Calculated properties

Ti$_{5}$Ir$_{4}$Al (P4/mmm) by r²SCAN-L => theoretical E$_{g}$ 0.00 eV
PdCo$_{3}$SiGe$_{3}$ (Cm) by r²SCAN => V/N 13.5 Å^3/atom
SnZnSSe (P6$_{3}$mc), on the lattice of HgZnSSe by SCAN => theoretical minimum direct band gap 1.128 eV
ordered YZrSe$_{1.5}$S$_{1.5}$ (Pm) by DFT-LDA => theoretical E$_{g}$ 0.00 eV
Sc$_{3}$CP (Cmcm) by r²SCAN-L (remark: doubtful: it includes the strain energy of another functional's geometry) => enthalpy of formation -1.02 eV atom⁻¹
SnC$_{2}$N$_{2}$O$_{2}$ (P-1) by DFT-LDA => theoretical E$_{g}$ 2.99 eV
CdMg$_{2}$SSe$_{2}$ (Imm2) by r²SCAN => theoretical minimum direct band gap 2.634 eV
MgIn2Se4 (I-4) by MACE-MPA-0+D3(BJ) (machine-learned potential) => structural energy difference relative to the R-3m form 12.14 meV/atom
ordered Ba$_{0.5}$Ca$_{0.5}$N$_{2}$ (C2) by GGA-PBEsol => DOS within ~0.2 eV of E$_{F}$ 0.432 states/eV per atom
Ga$_{2}$B$_{2}$As$_{3}$Sb (P3m1) by HSE => theoretical E$_{g}$ 0.00 eV
AgCd$_{2}$GaO$_{4}$ (Ama2) by MACE-MPA-0 (machine-learned potential) => V/N 15.6 Å^3/atom
hexagonal ZnTiO$_{3}$ by DD-RSH-CAM => theoretical E$_{g}$ 6.00 eV [expt.: band gap 3.1 eV]
Si6H16O4P2 (P-1) by rVV10 => bulk modulus 13 GPa
SrZrSb (I4/mmm), +3.6% biaxial strain in the (001) plane, other dimensions held by r²SCAN => mean distance to the closest neighbouring atom 3.218 Å, shortest Sb–X distance (X in the first shell) 3.120 Å, maximum first-shell bond length around antimony 3.788 Å
Al$_{2}$NP (R3m), at 4 GPa by HSE => theoretical minimum direct band gap 0.329 eV
Ga$_{4}$Al$_{3}$N$_{3}$As$_{4}$ (Imm2), +3% biaxial strain in the (010) plane by GGA-PBEsol => V/N 17.6 Å^3/atom
Ti2Nb4Ni9 (C2/m) by r²SCAN+rVV10 => DOS within ~0.4 eV of E$_{F}$ 0.910 states/eV per atom
LiLaRu2O6 (P4/mmm) by SevenNet-l3i5 (machine-learned potential) => enthalpy of formation -1.60 eV atom⁻¹
Hf2ZrNi4Sb4 (I-42m) by GGA-PBEsol (remark: doubtful: the k-points may have missed a band edge, or a crossing of bands) => conduction-band effective mass 1.06 mₑ
Ca2CoPdZn (Imm2) by PET-OMat-S (machine-learned potential) (remark: without LO-TO splitting) => ω$_{max}$(Γ) 218 cm-1
C$_{14}$H$_{12}$N$_{2}$Se$_{4}$ (P-1) by r²SCAN+D3(BJ) => enthalpy of formation 0.05 eV atom⁻¹
MnNi$_{2}$Al$_{5}$ (I4/mmm) by SOGGA => enthalpy of formation -0.41 eV atom⁻¹
Na$_{2}$BeGeP$_{2}$ (P3m1) by DFT-LDA => V/N 18.7 Å^3/atom
α-quartz GeO$_{2}$ (P3$_{1}$21) by PET-MAD-S 1.6 (machine-learned potential) => second-order elastic constant C$_{44}$ 34.81 GPa, ν (Hill average) 0.225, longitudinal acoustic velocity (polycrystalline average) 4.176 km/s, transverse sound velocity v$_{t}$ of the polycrystalline aggregate 2.488 km/s, θ$_{D}$^el 342.9 K [expt.: C44 37 GPa (single crystal, Brillouin scattering), longitudinal speed of sound 4.1 km/s (α-quartz, polycrystal), transverse speed of sound 2.55 km/s (α-quartz, polycrystal); GeO2 (amorphous, vitreous): Poisson's ratio 0.19 (77 K); GeO2 (tetragonal, P42/mnm): Debye temperature 870 K]
MoRh$_{4}$ (I4/mmm) by TM (remark: doubtful) => DOS within ~0.2 eV of E$_{F}$ 1.102 states/eV per atom
Pd$_{2}$NiGa (P4/mmm) by r²SCAN => DOS within ~0.2 eV of E$_{F}$ 0.642 states/eV per atom, mean Fermi velocity ⟨v$_{F}$⟩ 3.170 10⁵ m/s, spin polarization ratio near the Fermi energy -65.68 %, Voigt–Reuss–Hill shear modulus 63.92 GPa, isotropic Young's modulus in the Voigt–Reuss–Hill (VRH) scheme 171.7 GPa, second-order elastic constant C$_{11}$ 251.2 GPa
In2HfSiO7 (Cm) by HSE => shortest In–X distance (X in the first shell) 2.041 Å, maximum first-shell bond length around indium 2.486 Å
Nb2SSeTe2 (P3m1) by RPA@r²SCAN => enthalpy of formation -0.79 eV atom⁻¹
Cs2PbCl2At2 (I4/mmm) by PET-MAD-S 1.6 (machine-learned potential) => Voigt–Reuss–Hill shear modulus 8.82 GPa, isotropic Young's modulus in the Voigt–Reuss–Hill (VRH) scheme 21.80 GPa, second-order elastic constant C$_{11}$ 31.63 GPa, second-order elastic constant C$_{12}$ 8.20 GPa, second-order elastic constant C$_{13}$ 3.87 GPa, second-order elastic constant C$_{33}$ 29.06 GPa
TiRh$_{7}$ (Fm-3m), +1% biaxial strain in the (110) plane by GFN1-xTB (tight binding) => V/N 14.4 Å^3/atom
V$_{3}$Pd$_{2}$Pt (P4/mmm) by GGA-PBEsol => lowest ω$_{opt}$(Γ) (< 0 if imaginary) 80.96 cm-1
InAl$_{2}$B$_{2}$As$_{5}$ (P1), P1 order with 50% unlike pairs by r²SCAN => total energy with respect to the Cm configuration with 37% unlike-atom pairs 10.99 meV/atom